Calculated properties

Within AK13, Ga2In5P7 (I-4m2, No. 119) is found to have an orientationally averaged effective hole mass (harmonic average) of 0.284 m₀.
Within PET-OMAD-S (machine-learned potential), Ge2Nb (I4/mmm, No. 139) is found to have a VRH shear modulus G of 94.70 GPa, a Young's modulus (Voigt–Reuss–Hill average) of 231.3 GPa, a stiffness matrix element C11 of 205.8 GPa, a stiffness matrix element C12 of 122.3 GPa, a stiffness matrix element C13 of 75.41 GPa and a stiffness matrix element C33 of 288.1 GPa.
MgPb4SSeTe3 (Cm, No. 8) was studied in DFT (PBEsol), where its orientationally averaged effective hole mass (harmonic average) equals 0.147 m₀, its VRH shear modulus G equals 24.42 GPa, its Young's modulus (Voigt–Reuss–Hill average) equals 62.64 GPa, its frequency of the highest optical mode at Γ in the computed cell equals 193.6 cm⁻¹, its energy of mixing ΔE_mix (reference states: MgPb4S4Se and MgPb4Te4Se, both in space group C2/m) equals 17.81 meV per atom and its VRH Poisson's ratio equals 0.282.
half-Heusler MgAuSn (F-43m) was studied in r2SCAN meta-GGA, where its average volume per atom equals 22 Å^3/atom. In the lab, MgAuSn (F-43m) shows a volume of 21.95 Å³/atom (diffraction).